Simulation summary

Crystal	Space group	System	Method	Remark	Highest-frequency Γ mode without LO–TO splitting [1/cm]	experimental value
Ta2NbC3	P-6	-	PET-OMat-S (machine-learned potential)	without LO-TO splitting	747	-
WMo	Cmmm, no. 65	-	PET-OMAD-S (machine-learned potential)	without LO-TO splitting	239	-
LaCd4	I4/mmm	-	LDA	without LO-TO splitting	181	-
TiSiC2	R3m	+1.6% uniaxial strain along [0001]	PBEsol	without LO-TO splitting	735	-
B2PN	P-4m2, no. 115	-	PET-OMat-S (machine-learned potential)	without LO-TO splitting	905	-
ZrPdS4	P2/m, no. 10	+2.4% equibiaxial strain in (100)	rVV10	without LO-TO splitting	311	-
CoPdSi4	P4/mmm	-	PBEsol	without LO-TO splitting	396	-
C40 WSi2	-	-2% equibiaxial strain in (11-20)	PET-MAD-S 1.6 (machine-learned potential)	without LO-TO splitting	467	WSi2 (I4/mmm): highest zone-centre phonon = 450 cm⁻¹ (film, Raman scattering)
GdYPt2Sb2	R3m, no. 160	-	PET-OMat-S (machine-learned potential)	without LO-TO splitting	181	-
trigonal Te	-	+1.6% equibiaxial strain in (0001)	PET-MAD-S 1.6+D3(BJ) (machine-learned potential)	without LO-TO splitting	137	unstrained Te (P3121): highest zone-centre phonon = 141.2 cm⁻¹ (powder, Raman)
Rb2CdHfS4	P-6m2, no. 187	-	PET-OMat-S (machine-learned potential)	without LO-TO splitting	363	-
Hg2STe	P3m1	+2% uniaxial strain along [0001], other dimensions held	PBEsol	without LO-TO splitting	230	-
NiHf2	Fm-3m, no. 225	-	PBE	without LO-TO splitting	189	-
Cr6PGe5	R32, no. 155	-	SevenNet-l3i5 (machine-learned potential)	doubtful: it relaxed to a cell whose proportions differ from the given one's by over 8%; without LO-TO splitting	321	-
AlMoN2	P-3m1	-	LDA	without LO-TO splitting	740	-
WMoS4	-	sheet, +2% in-plane uniaxial strain perpendicular to the shortest lattice vector	PET-OMat-S (machine-learned potential)	without LO-TO splitting	444	-
stannite Cu2HgGeS4	I-42m	+1.5% biaxial strain in the (001) plane	PBEsol	without LO-TO splitting	360	-
Ti2Pt2SiGe	P-4m2, no. 115	under uniaxial strain of -2.4% in the [100] direction	PET-OMAD-S (machine-learned potential)	without LO-TO splitting	341	-
GaAl3As4	Amm2, no. 38	under uniaxial strain of +1.5% in the [100] direction	PBEsol	without LO-TO splitting	372	-
MgZn2Se3	P3m1, no. 156	-	MACE-MPA-0 (machine-learned potential)	without LO-TO splitting	300	-
ZrNb2H4	I41/a, no. 88	-	MACE-MPA-0 (machine-learned potential)	without LO-TO splitting	1253	-
CoPtB	Ima2	-	PET-OMat-S (machine-learned potential)	without LO-TO splitting	520	-
VNbN	P3m1, no. 156	-	MACE-MPA-0 (machine-learned potential)	without LO-TO splitting	494	-
Mn3RhN	Pm-3m, no. 221	P = 3 GPa	r²SCAN	without LO-TO splitting	598	-
Pt2CoNi	I-4m2	-	PET-OMat-S (machine-learned potential)	without LO-TO splitting	200	-
In2GeSiO7	Cm, no. 8	-0.75% equibiaxial strain in (100)	MACE-MPA-0 (machine-learned potential)	without LO-TO splitting	1011	-
GeTiO4	P-421m, no. 113	-	PBEsol	without LO-TO splitting	800	-
MgZnO2	R-3m, no. 166	-0.5% equibiaxial strain in (0001)	MACE-MPA-0 (machine-learned potential)	without LO-TO splitting	517	-
wurtzite AlSb	-	under uniaxial strain of -0.75% in the [0001] direction	r²SCAN	without LO-TO splitting	327	unstrained AlSb (F-43m): highest zone-centre phonon = 319 cm⁻¹ (infrared reststrahlen reflectivity)
ZrGeO4	Cmmm	-	PBE	without LO-TO splitting	756	ZrGeO4 (I41/a): highest zone-centre phonon = 802 cm⁻¹ (powder, Raman spectroscopy)
InSe	-	sheet	r²SCAN	without LO-TO splitting	228	-
TiTaRu2	Fm-3m, no. 225	-	PBE	without LO-TO splitting	212	-